Computed values

We ran r²SCAN on the Pt-Rh-Ni-Al compound PtRhNiAl₃ (Pmmm, no. 47) and found that its cell volume per atom is 13 A^3/atom.

When the Mg-Hf-Ni compound MgHfNi₄ (F4̄3m, no. 216) (-1.2% biaxial strain in the (001) plane) is calculated with PET-MAD-S 1.6 (machine-learned potential), the cell volume per atom is 13 A^3/atom.

We ran AM05 on Cu2ZnGeSTe3 (Amm2) and found that its near-Fermi-level density of states (DOS, window half-width ≈ 0.4 eV) is 0.361 states/eV per atom.

When ordered Ba₀.₅Sr₀.₅Cl₂ (P4/mmm, no. 123) (+2.4% biaxial strain in the (110) plane, other dimensions held) is calculated with mBJ (remark: doubtful), the average electron effective mass is 1.05 m₀.

When ordered CuI₂Br₀.₅Cl₀.₅ (Pm, no. 6) is calculated with PET-OMAD-S+D3(BJ) (machine-learned potential), the cell volume per atom is 27 A^3/atom.

When Sr2Mn4PbSi3 (Amm2) (on the lattice of Sr2Mn4Si3Ge) is calculated with r²SCAN, the near-Fermi-level density of states (DOS, window half-width ≈ 0.2 eV) is 0.440 states/eV per atom, the spin polarization around the Fermi energy is -18.90 % and the largest local magnetic moment (spin contribution) is 2.348 μB.

When the Ta-Ir-Ni compound TaIr₆Ni₂ (C2/m, no. 12) is calculated with MACE-MPA-0 (machine-learned potential), the formation energy from the elements is -0.2 eV per atom.

When uranium manganese germanide (UMn₂Ge₂) (I4/mmm, no. 139) (+1.2% biaxial strain in the (001) plane) is calculated with HLE17 (remark: doubtful), the net magnetic moment μ is 0.8 μB/atom. In experiments on UMn2Ge2 (I4/mmm), the net moment is 1.2 μB/atom (roughly, at a low temperature, by pulsed-field magnetisation, on a single crystal).

We ran HSE on Pb₂HgSeTe₂ (I4/mmm, no. 139) and found that its near-Fermi-level density of states (DOS, window half-width ≈ 0.2 eV) is 0.109 states/eV per atom.

When the Mn-Co-Pd-Ni compound MnCo₃Pd₂Ni₂ (P4̄m2, no. 115) is calculated with r²SCAN, the elastic modulus C13 is 159.2 GPa, the elastic modulus C33 is 247.3 GPa, the elastic modulus C44 is 121.0 GPa, the largest local magnetic moment (spin contribution) is 3.844 μB, the element-resolved orbital moment for the most magnetic element is 0.014 μB and the Poisson's ratio from the Hill-averaged bulk and shear moduli is 0.320.

When ordered Cd₀.₂₅Hg₀.₇₅S₀.₂₅Te₀.₇₅ (Amm2, no. 38) is calculated with GGA-PBEsol, the polycrystalline shear modulus in the Voigt-Reuss-Hill approximation is 13.42 GPa, the Young's modulus (Voigt–Reuss–Hill average) is 36.58 GPa, the Poisson's ratio from the Hill-averaged bulk and shear moduli is 0.363, the longitudinal wave velocity of the polycrystalline aggregate is 2.923 km/s, the transverse elastic wave velocity in the polycrystal is 1.357 km/s and the ΘD (elastic) is 143.1 K.

We ran HSE06+D3(BJ) on SO3 (P21/c) (+2% uniaxial strain along [001]) and found that its calculated smallest direct gap is 7.628 eV.